Computed values

InSc2N3 in P-3m1 / LDA / V/N 11.4 Å³/atom
ordered MoSe1.5Te0.5 in P3m1, +0.5% [11-20] uniaxial strain / PBE+D3(BJ) / V/N 20.8 Å³/atom
BaTiO3 in Amm2, +2% uniaxial strain along [010] / PBE / V/N 13.8 Å³/atom; vs measured: unstrained BaTiO3 (Amm2): volume = 12.85 Å³/atom (diffraction)
PtMnTe2 in Pmma / PET-OMat-S (machine-learned potential) / V/N 22.1 Å³/atom